First-principles data

When monoclinic SrCa(O<sub>2</sub>)<sub>2</sub> in C2, monoclinic is calculated with r²SCAN+rVV10, the K<sub>0</sub> is 95 GPa.
When rhombohedral W<sub>2</sub>Si<sub>3</sub>O<sub>12</sub> in R-3c, rhombohedral is calculated with r²SCAN, the K<sub>0</sub> is 108 GPa.
When hexagonal LaAg<sub>3</sub>Zn<sub>2</sub> in P6/mmm, hexagonal is calculated with r²SCAN, the K<sub>0</sub> is 84 GPa.
We ran r²SCAN+rVV10 on monoclinic PbSnGeTe<sub>3</sub> in Cm, monoclinic and found that its K<sub>0</sub> is 35 GPa.
We ran r²SCAN+U on trigonal Rh<sub>2</sub>WO<sub>6</sub> in P312, trigonal and found that its K<sub>0</sub> is 236 GPa.
We ran r²SCAN on trigonal CaMgZn<sub>4</sub>Al<sub>4</sub>Ge<sub>4</sub> in P-3m1, trigonal and found that its K<sub>0</sub> is 64 GPa.
We ran r²SCAN on rhombohedral In<sub>2</sub>S<sub>3</sub> in R3m, rhombohedral and found that its K<sub>0</sub> is 29 GPa. As measured, In2S3 (I41/amd) has a bulk modulus of 63 GPa (powder, high-pressure X-ray diffraction).
We ran r²SCAN on orthorhombic KBaSr<sub>2</sub>Ca<sub>4</sub>Nb<sub>8</sub>O<sub>24</sub> in Pmmm, orthorhombic and found that its K<sub>0</sub> is 184 GPa.
When Tc2Se3S in P-1 is calculated with r²SCAN+rVV10, the K<sub>0</sub> is 51 GPa.
We ran r²SCAN+rVV10 on Ni2IrPt2 in C2/m and found that its K<sub>0</sub> is 267 GPa.
We ran r²SCAN+rVV10 on rhombohedral La<sub>8</sub>Mg<sub>2</sub>P<sub>3</sub>S<sub>6</sub> in R-3m, rhombohedral and found that its K<sub>0</sub> is 83 GPa.
When cubic NaLi<sub>2</sub>Ga in Fm-3m, cubic is calculated with r²SCAN, the K<sub>0</sub> is 24 GPa.
When tetragonal Cu<sub>2</sub>CdO<sub>4</sub> in I4<sub>1</sub>/a, tetragonal is calculated with r²SCAN+U, the K<sub>0</sub> is 149 GPa.
When rhombohedral Na<sub>6</sub>Ti<sub>7</sub>O<sub>14</sub> in R-3, rhombohedral is calculated with r²SCAN, the K<sub>0</sub> is 122 GPa.
We ran r²SCAN+rVV10 on orthorhombic Cs<sub>2</sub>MgCd<sub>2</sub>Te<sub>4</sub> in Pnma, orthorhombic and found that its K<sub>0</sub> is 20 GPa.
When Li3Nd2BiTe2O12 in I41/acd is calculated with r²SCAN, the K<sub>0</sub> is 123 GPa.
We ran r²SCAN+rVV10 on monoclinic Cu<sub>9</sub>Sc<sub>5</sub>Se<sub>12</sub> in Cm, monoclinic and found that its K<sub>0</sub> is 75 GPa.
We ran r²SCAN on rhombohedral Mg<sub>2</sub>AgB<sub>3</sub> in R-3m, rhombohedral and found that its K<sub>0</sub> is 119 GPa.
When hexagonal Zr<sub>5</sub>RuSb<sub>3</sub> in P6<sub>3</sub>/mcm, hexagonal is calculated with r²SCAN, the K<sub>0</sub> is 118 GPa.
When NiPd2ZnAl2 in Pmc21 is calculated with r²SCAN, the K<sub>0</sub> is 168 GPa.
When orthorhombic CoNiB in Fmmm, orthorhombic is calculated with r²SCAN, the K<sub>0</sub> is 264 GPa.
When triclinic La<sub>2</sub>Cu<sub>2</sub>O<sub>5</sub> in P-1, triclinic is calculated with r²SCAN+U, the K<sub>0</sub> is 145 GPa.
When orthorhombic NaW<sub>3</sub>O<sub>8</sub> in Pmma, orthorhombic is calculated with r²SCAN, the K<sub>0</sub> is 233 GPa.
We ran r²SCAN on tetragonal La<sub>5</sub>Ni<sub>2</sub>B<sub>2</sub>N<sub>5</sub> in I4/mmm, tetragonal and found that its K<sub>0</sub> is 145 GPa.